tetragonal Cd2ZnSe3 in I-4m2 by DFT (PBE) → harmonic mean of the directional hole effective masses 0.164 m_e
hexagonal Sn3N4 in P63/m, p = 20 GPa, P63 before relaxation by DFT (PBEsol) → enthalpy relative to the P63/m phase -135.6 meV atom⁻¹
SnPbGe2 in Pmm2, -1.6% uniaxial strain along [001] by DFT (PBE) → distance from Sn to its farthest first-shell neighbor 2.899 Å, mean strain normal to the load axis 0.601 %
Mo4AlC3 in P63/mmc by PET-OMat-S (machine-learned potential) → lowest zone-center optical phonon frequency (negative if imaginary) 46.37 cm^-1
monoclinic Mn2Ge2Se2TeS in Pm by optB88-vdW (remark: not the ground state; doubtful) → D(E) averaged from about 0.2 eV below to about 0.2 eV above EF 0.129 states/eV per atom, spin polarisation in the vicinity of the Fermi level -44.25 %
1T-TaSe2 in P-3m1 by DFT (LDA) → cell volume per atom 20.3 Å^3/atom [experiment: TaSe2 (P63/mmc): volume = 21.67 Å³/atom (diffraction)]
tetragonal Ca2TiSiO6 in P4/mmm, ordered P4/mmm structure with 67% unlike-atom pairs by DFT (PBEsol) → D_calc 4.102 g cm⁻³, average nearest-neighbor distance 1.963 Å
tetragonal TbTe2 in P4/nmm, +1.5% biaxial strain parallel to (001) by DFT (PBEsol) → lattice strain perpendicular to the (001) planes -0.986 %
CaPbHf2O6 in P4mm by DFT (PBEsol) → D_calc 8.425 g cm⁻³, average nearest-neighbor distance 2.112 Å, length of lattice vector a 4.064 Å, c lattice constant 8.358 Å, min. NN distance for Pb 2.576 Å
tetragonal HfO2 by BLYP → computed band gap 4.52 eV [experiment: HfO2 (monoclinic, P21/c): band gap = 5.8 eV]
tetragonal PbTi2HfO6 in P4/mmm by DFT (PBEsol) → cell volume per atom 11.3 Å^3/atom
In6AlN7 in C2/m by HSEsol → computed min. direct gap 1.726 eV
GeSi3 in R3m, -1.2% biaxial strain in the (0001) plane by MACE-MPA-0 (machine-learned potential) → cell volume per atom 20.7 Å^3/atom
tetragonal ordered CdTe0.5Se0.5 in P-4m2, -3% biaxial strain parallel to (001) by PW91 → cell volume per atom 32.2 Å^3/atom
tetragonal Ba2BiTaO6 in I4/m, under uniaxial strain of +2.4% in the [001] direction, other dimensions fixed by DFT (r2SCAN) → computed band gap 3.11 eV [experiment: Ba2BiTaO6 (R-3): band gap = 3.2 eV (film, 40 nm, optical absorption)]
K6Si2O7 in P21/c, +1.6% uniaxial strain along [010] by DFT (LDA) (remark: doubtful) → harmonic mean of the directional hole effective masses 8.236 m_e